Simulation summary

- tetragonal AgKTe (100) (P4/nmm), 14.2 Å film: PBEsol theoretical VBM–CBM gap 0.85 eV
- cubic ZrOS: HSE06@PBE theoretical VBM–CBM gap 3.81 eV
- trigonal ordered GaP0.5As0.5 (11-20) (P3m1), 3.9 Å film: HSE06@PBE theoretical VBM–CBM gap 2.58 eV; vs observed: bulk GaP0.5As0.5 (alloy, F-43m): band gap = 2.0 eV (300 K)
- trigonal SnMg2S3 (10-10) (P-3m1), 16.4 Å film: HSE06@PBE theoretical VBM–CBM gap 1.46 eV
- monoclinic ordered Hf0.75Ti0.25S2 (P2/m), two-dimensional structure, 2 layers: HSE06 theoretical VBM–CBM gap 1.58 eV
- monoclinic ordered BiBr1.5I1.5 (Cm): PBE0@PBE theoretical VBM–CBM gap 3.63 eV
- tetragonal ZrGeO4 (001) (I41/a), 5.3 Å film: HSE06@PBE theoretical VBM–CBM gap 5.58 eV
- monoclinic ordered SnS1.5Se0.5 (Cm): PBE+D3(BJ) theoretical VBM–CBM gap 0.96 eV
- ZnTe, (10-10) film, about 7 Å thick: PBEsol theoretical VBM–CBM gap 1.77 eV
- HfPtSe2Te2, sheet: HSEsol (remark: doubtful: the cells may differ in a second way, such as a distortion that only some of them made, so their differences needn't come from the stated change) theoretical VBM–CBM gap 0.51 eV
- K2Ba3Sr2Ca (R3m): PBE theoretical VBM–CBM gap 0.00 eV
- orthorhombic SnNi3 (Pmmn): PBEsol theoretical VBM–CBM gap 0.00 eV; vs observed: SnNi3 (P63/mmc): band gap = 0 eV (metallic, no gap)
- monoclinic MoWSe2Te2 (Pm), two-dimensional structure, 2 layers: PBE+D3(BJ) theoretical VBM–CBM gap 1.08 eV
- orthorhombic Nb2TaN3 (010) (Amm2), 8.9 Å film: PBE theoretical VBM–CBM gap 0.00 eV
- rhombohedral GeSb2Se4 (R3m), two-dimensional structure, 1 layer: HSE06 theoretical VBM–CBM gap 0.29 eV
- FeSi-type RuSi (P213), (001) surface, 7.1 Å film: PBE0 theoretical VBM–CBM gap 0.00 eV; vs observed: bulk RuSi (P213): band gap = 0.31 eV (activated resistivity)
- Cu3Sb, thin film exposing the (100) face, about 9 Å thick, with Li for the outermost Cu: HSE06 (remark: doubtful: the step to a band edge, which was taken from another method's bands, may not hold here) theoretical VBM–CBM gap 0.00 eV
- rock-salt RbCl (001), 9.8 Å film: PBE+D3 theoretical VBM–CBM gap 4.81 eV; vs observed: bulk RbCl (Fm-3m): band gap = 8.3 eV
- 2H-NbS2, two-dimensional structure, 1 layer: PBE+SOC theoretical VBM–CBM gap 0.00 eV; vs observed: bulk NbS2 (P63/mmc): band gap = 0 eV (a metal, no gap)
- trigonal VTiHfN3 (P3m1): PBE (remark: doubtful) theoretical VBM–CBM gap 0.00 eV
- HInO2 (Pmn21), (100) surface, 6.7 Å film: PBE theoretical VBM–CBM gap 1.57 eV; vs observed: HInO2 (Pmn21): optical gap = 3.7 eV (at an unstated temperature, by diffuse reflectance, on a powder)
- ordered PtSe1.5S0.5, two-dimensional structure: GFN1-xTB (tight binding) theoretical VBM–CBM gap 1.06 eV
- orthorhombic Zr2HfCaBa2O9 (Amm2): HSE06@PBE theoretical VBM–CBM gap 5.20 eV
- Sn2F3I (Cmcm), (110) surface, 4.1 Å film: HSE06@PBE theoretical VBM–CBM gap 3.56 eV